Calculated properties

PET-OMat-S (machine-learned potential) predicts that In1 Li1 Sn1 (space group F-43m) has a ΔEf of -0.1 eV atom⁻¹. r2SCAN predicts that Cd1 Mg2 Se1 Te2 (space group I-4m2) has a CBM effective mass of 0.17 m_0. TM gives ordered Zr2In0.5Ga0.5 (space group I422) an average DOS within approximately ±0.2 eV of the Fermi level of 1.022 states/eV per atom. evGW0@PBEsol gives ordered Zr0.5Ti0.5O2 (space group C2) (biaxially strained by -1.5% in the (001) plane) a computed smallest valence-to-conduction band gap at the same k-point of 5.184 eV. As measured, unstrained Zr0.5Ti0.5O2 (alloy, Pbcn) has a band gap of 3.65 eV (diffuse reflectance at room temperature). PBEsol gives K3Pr2YS6 (space group C2/m) an average volume per atom of 26 Å^3/atom. PBEsol gives Au5 Mo1 (space group Cmmm) (remark: not the ground state) an average DOS within approximately ±0.2 eV of the Fermi level of 0.827 states/eV per atom, a spin polarization around the Fermi energy of -13.53 %, a Voigt–Reuss–Hill shear modulus of 35.38 GPa, a VRH Young's modulus of 99.41 GPa, a maximum site-projected spin moment of 1.318 μ_B and a polycrystalline Poisson's ratio ν (Hill average) of 0.405. r2SCAN predicts that Cu1 Rh1 Sc1 Si1 (space group F-43m) (at the lattice parameters of ScRhCuAl) has an average DOS within approximately ±0.2 eV of the Fermi level of 0.510 states/eV per atom, an average vF of 4.542 10⁵ m/s, a direction-averaged ωp of 4.376 eV and a directionally averaged resistivity–mean free path product of 12.25 10⁻¹⁶ Ω m². HISS gives Cd1 Pb2 S1 Se2 (space group Imm2) (remark: doubtful) a CBM effective mass of 0.23 m_0.